GGA-PBEsol gives Ba₂Fe₂OS₂F₂ (space group I4/mmm) a net magnetization of 0.9 μB/atom.
Experimentally, unstrained TiO2 (P42/mnm) has a volume of 10.39 Å³/atom (diffraction). GFN1-xTB (tight binding) predicts that rutile TiO2 (space group P42/mnm) (+1.5% biaxial strain in the (100) plane) has a volume of 9 A^3/atom.
r2SCAN meta-GGA predicts that HfTa3O8 (space group P4/mmm) has a volume of 10 A^3/atom.
r2SCAN meta-GGA gives ThSbTe (space group P4/nmm) a volume of 30 A^3/atom.
HSE06@PBE gives LuNbP₂I₂ (space group Pm) (+4.5% biaxial strain in the (100) plane, other dimensions held) a calculated minimum direct band gap of 1.891 eV.
mBJ gives GeSi₅N₈ (space group I4̄) a calculated minimum direct band gap of 4.909 eV.
Measurements on unstrained Si (4-layer polytype, P63/mmc) find a highest zone-centre phonon of 516 cm⁻¹ (powder, Raman at room temperature). DFT-LDA predicts that lonsdaleite silicon (+2.4% uniaxial strain along [0001]) (remark: without LO-TO splitting) has a highest phonon wavenumber at q = 0 (without LO–TO splitting) of 504 cm⁻¹.
DFT-LDA gives Al2PAs (space group R3m) (+1.2% biaxial strain in the (0001) plane) a volume of 22 A^3/atom.
GGA-PBEsol gives Cd₂SSe (space group P4̄m2) (+3% biaxial strain in the (001) plane) (remark: without LO-TO splitting) a highest phonon wavenumber at q = 0 (without LO–TO splitting) of 249 cm⁻¹.
PBE+U predicts that double perovskite Lu₂MnNiO₆ has an E_form of -2.9 eV per atom.
GGA-PBEsol gives ZnSnO3 (space group R32) (-1% biaxial strain in the (0001) plane) a volume of 11 A^3/atom.
PET-OMat-S (machine-learned potential) predicts that titanium vanadium oxide (TiVO₄) (space group I4̄m2) (+1.2% biaxial strain in the (110) plane) has an energy relative to the unstrained structure of 2.152 meV atom⁻¹ and an avg. in-plane stress (+ = tension) of 2.410 GPa.
RPBE gives Ti4GaC2Bi (space group P-6m2) a density of states within about 0.2 eV of the Fermi energy of 0.491 states/eV per atom.
GGA-PBE gives strontium aluminum lead oxide (SrAl₂PbO₆) (space group P4/mmm) an E_form of -2.2 eV per atom.
GFN1-xTB (tight binding) gives SiGe (space group P6₃/mmc) a volume of 19 A^3/atom.
GGA-PBEsol gives yttrium lutetium oxide (Y₃LuO₆) (space group R3) (+2.4% biaxial strain in the (0001) plane) a direction-averaged hole mass mh (harmonic mean) of 1.299 m₀.